First-principles data

compound  space group  experiment  theory  formation enthalpy [eV/atom]
Ge11Si3  R3  -  r2SCAN+rVV10  0.01
monoclinic Sc<sub>2</sub>Se<sub>3</sub>  C2/m  -  HSE06+D3  -1.99
LiNiIn2  Fm-3m  -  DFT (r2SCAN)  -0.27
orthorhombic perovskite NaMgH<sub>3</sub>  -  formation enthalpy = -145 kJ/mol, or -0.301 eV per atom (from hydrogen's equilibrium pressures)  DFT (r2SCAN)  -0.30